CaTi2O4-type magnesium aluminum oxide, uniaxially strained by +0.75% along [100] by OFR2 -> cell volume per atom 8.6 A^3/atom; vs experiment: unstrained MgAl2O4 (Fd-3m): volume = 9.42 Å³/atom (diffraction)
SrRhGe3 in I4mm, at 5 GPa by HSE06 hybrid DFT -> cell volume per atom 19.0 A^3/atom
MoCrLa2O8 in C2, #5 by PBEsol+DMFT -> maximum PM-phase persistent d-shell moment 1.842 Bohr magnetons, maximum instantaneous local moment of a d shell 2.237 Bohr magnetons
CoB in P-6m2, on the lattice of RuB by HSE06 hybrid DFT -> calculated band gap 0.00 eV; vs experiment: unstrained CoB (Pnma): band gap = 0 eV (a metal, no gap)
CdNa2SiS3Te in Cm, #8 by rev-vdW-DF2 -> calculated minimum direct band gap 1.537 eV
YGa2AlN4 in Pmm2 by GGA-PBEsol -> lowest zone-center optical phonon frequency (negative if imaginary) 118.5 1/cm, mean high-frequency relative permittivity 6.419, long-wavelength index of refraction (isotropic average) 2.534
Ru4Sr2Ge2AsP in Amm2, #38 by AM05 (remark: doubtful) -> near-Fermi-level density of states (DOS, window half-width ≈ 0.2 eV) 0.447 states/eV per atom
LaRhF6 in R-3 by DFT-LDA -> calculated minimum direct band gap 1.858 eV